Within PET-OMat-S (machine-learned potential), a neutral vacant In site in ordered Ga0.5In0.5Sb (P3m1) (36-atom supercell, elemental reference states) is found to have a formation energy of 1.8 eV.
LiMnPd2 (Fm-3m) was studied in PW91, where its computed VBM–CBM gap equals 0.0 eV.
A neutral vacant Cd site (site 3 of 3) in Cd3MgS6Zn2 (P1) (simulation box of 24 atoms) was studied in GGA-PBE (remark: doubtful: the moment doesn't fit the electron count, so bands are partly filled on this k-mesh), where its computed largest energy gap near the Fermi level equals 1.504 eV and its computed E_gap (HOMO-LUMO) equals 0.000 eV.
Within GGA-PBE, a (10-10) slab of H6MgSr2 (P-3m1) (14.1 Å slab) (remark: doubtful: it includes the strain energy of another functional's geometry) is found to have a specific surface energy of 0.7 J m⁻².
Within MACE-MPA-0+D3(BJ) (machine-learned potential), a Se dopant on a N site (site 2 of 4) in ordered Ga2.5Al0.5N2As (P3m1) (on 1 of 12 sublattice sites) is found to have an energy of substitution of 0.4 eV.
In experiments on SnO2 (P42/mnm), the Poisson's ratio is 0.291 (polycrystal, 293 K) and the Debye temperature is 555 K (single crystal, from elastic constants, from ultrasonic elastic constants). In experiments on SnO2 (cassiterite, P42/mnm), the transverse speed of sound is 3.4 km/s. In experiments on SnO2 (rutile, P42/mnm), the longitudinal speed of sound is 7.062 km/s (298 K, Hill average from single-crystal constants, ultrasonic pulse). Within MACE-MPA-0 (machine-learned potential), anatase-type tin(IV) oxide (I41/amd) is found to have a second-order elastic constant C44 of 32.20 GPa, a Poisson's ratio (Voigt–Reuss–Hill average) of 0.342, a polycrystalline longitudinal elastic wave velocity vl of 5.462 km/s, a polycrystalline transverse sound velocity of 2.678 km/s and a θD from the mean sound velocity of 370.4 K.
Within HSE, a (11-20) slab of ordered In0.25Ga0.5Sc0.25N (P3m1) (8.4 Å slab) is found to have a computed minimum vertical band gap of 2.430 eV.
Within GGA-PBE, InScO3 (R3c) is found to have an a of 5.467 Å, a c-axis lattice parameter of 14.64 Å, a mass per unit volume of 5.464 g/cc, an average nearest-neighbour interatomic distance of 2.095 Å and an average distance from Sc to its 6 nearest neighbors of 2.152 Å.
Experimentally, RuSi (Pm-3m) has a = 2.9 Å (α, CsCl type) and a density of 8.5 g/cm³ (β, B2). B2 ruthenium monosilicide was studied in GGA-PBE, where its a equals 2.936 Å, its mass per unit volume equals 8.478 g/cc, its average nearest-neighbour interatomic distance equals 2.542 Å and its minimum atomic pair distance r_min equals 2.542 Å.
Bi substituting for S (next to 1 Nb and 2 W) in a sheet of NbW2S6 (1 in 30) was studied in GGA-PBEsol, where its energy of substitution equals 2.3 eV.
Within PBE+D3, the (11-20) surface of SrCeO3 (P3m1) (3.9 Å film) is found to have an electron affinity (EA) of 2.6 eV.
Within GGA-PBEsol, a neutral Mo vacancy in WMoO6 (P4/n) (32-atom cell) (remark: doubtful) is found to have a computed largest energy gap near the Fermi level of 0.252 eV.
SnGe (R-3m) was studied in GGA-PBE, where its computed VBM–CBM gap equals 0.0 eV.
A (111) slab of antifluorite dimagnesium germanide (Fm-3m) (3.7 Å slab) was studied in rSCAN, where its specific surface energy equals 0.7 J m⁻².
The (100) surface of LaYSi (I4/mmm) (8.9 Å film) was studied in GGA-PBEsol, where its average nearest-neighbour interatomic distance equals 2.980 Å, its film thickness t from the outermost nuclear positions equals 7.707 Å and its minimum atomic pair distance r_min equals 2.845 Å.
Within LDA, a neutral vacant Mg site (site 4 of 7) in GaMg14Mo (Amm2) (32-atom supercell, elemental reference states) (remark: doubtful: it includes the strain energy of another functional's geometry) is found to have a formation energy of 0.8 eV.
ordered Cd0.5Hg0.5Te0.5Se0.5 (Pm) was studied in GGA-PBEsol, where its computed VBM–CBM gap equals 0.0 eV.
Within r2SCAN+D3(BJ), a (11-20) slab of CN2Nb3 (P-6m2) (9.0 Å slab) (remark: doubtful: it includes the strain energy of another functional's geometry) is found to have a specific surface energy of 3.4 J m⁻².
Within HSE06@PBE, a neutral vacant N site in AgNO2 (silver(I) nitrite) (Imm2) (simulation box of 32 atoms) is found to have a computed largest energy gap near the Fermi level of 1.847 eV, a computed E_gap (HOMO-LUMO) of 1.847 eV, a total spin moment per cell of 1 Bohr magnetons and a largest single-site spin moment (m_max) of 0.303 Bohr magnetons.
Within LDA, a 2D form of ordered GaTe0.5Se0.25S0.25 is found to have a computed VBM–CBM gap of 0.9 eV.
A sheet of MgPbO2 (P4mm) (2 layers) was studied in rev-vdW-DF2, where its conduction-band effective mass equals 0.40 m₀.
Within GGA-PBEsol, a (001) slab of orthorhombic perovskite sodium metatantalate (Pnma) (10.9 Å slab) is found to have a specific surface energy of 1.1 J m⁻².
Neutral Cu in an interstitial position in tetragonal barium tungsten oxide (simulation box of 24 atoms) was studied in GGA-PBE (remark: doubtful), where its total spin moment per cell equals 0.987 Bohr magnetons.
Within GGA-PBE, a Cu dopant on a Ni site in NiAl (nickel monoaluminide) (R-3m) (biaxial ε∥ = +1.6% in (0001) ({111} in cubic indices), 1/16 substitution) is found to have an a of 2.775 Å, a c-axis lattice parameter of 11.67 Å, a mean dopant–neighbour distance over the 12 closest atoms of 2.660 Å and an atomic volume change ΔΩ/Ω0 of 0.494 %.